## diamond (C), at 6 GPa
GGA-PBEsol results
average high-frequency dielectric constant: 5.777
mean long-wavelength refractive index: 2.404
birefringence n$_∥$ − n$_⊥$ relative to the optic axis: 0.000
experiment: C (diamond, Fd-3m) at ambient pressure: electronic permittivity 5.76, refractive index 2.417 (average index); C (graphite, P63/mmc) at ambient pressure: size of the birefringence 0.5 (single crystal)

## rock-salt LiF, at 10 GPa
GW (G0W0@PBE) results
calculated band-gap energy: 14.88 eV
experiment: LiF (Fm-3m) at ambient pressure: band gap 13.6 eV (direct, at zone centre)

## CaPbS$_2$ (P4/mmm)
HSE06@PBE results
calculated direct band gap: 1.169 eV

## LiMnRhO$_4$ (Imma)
r²SCAN results
largest single-site spin moment (m$_{max}$): 3.020 μ_B

## VFe$_2$Sn (I4/mmm), +1.5% biaxial strain in the (100) plane, other dimensions held
GGA-PBE results
density of states within about 0.4 eV of the Fermi energy: 0.788 states/eV per atom
largest single-site spin moment (m$_{max}$): 1.573 μ_B
strain energy: 6.614 meV/atom
half-trace of the in-plane stress tensor (compression negative): 5.220 GPa

## Na3AlCSe (Ima2)
SevenNet-0+D3(BJ) (machine-learned potential) results
formation energy from the elements: -0.21 eV per atom

## Li$_2$MnTa$_3$O$_8$ (R3m), +3% uniaxial strain along [0001]
GGA-PBEsol results
magnetic moment per atom: 0.32 μ_B/atom

## TiSiC$_2$ (P6$_3$mc)
GGA-PBEsol results
remark: without LO-TO splitting
top zone-centre optical mode: 797 cm^-1

## Al4Se3S (P3m1), +1.5% biaxial strain in the (0001) plane
PBE0@PBE results
calculated direct band gap: 3.381 eV

## TlPbCl2Br (Pmma)
SevenNet-l3i5 (machine-learned potential) results
remark: without LO-TO splitting
top zone-centre optical mode: 175 cm^-1

## La4Ni3O8 (I4/mmm), +1% biaxial strain in the (100) plane
GGA-PBE results
c lattice constant: 26.59 Å
mass density: 6.793 g/cm³
⟨d$_{NN}$⟩: 2.160 Å
minimum first-shell coordination distance d$_{min}$ of La: 2.369 Å
longest La–neighbour distance in the first coordination sphere: 2.666 Å
strain component in the direction normal to (100): -0.653 %
experiment: unstrained La4Ni3O8 (I4/mmm): a = 3.97, c = 26.092 Å (single crystal, 295 K, synchrotron single-crystal XRD)

## NaYBi6 (P4/mmm), -3% biaxial strain in the (001) plane
GGA-PBE results
calculated band-gap energy: 0.00 eV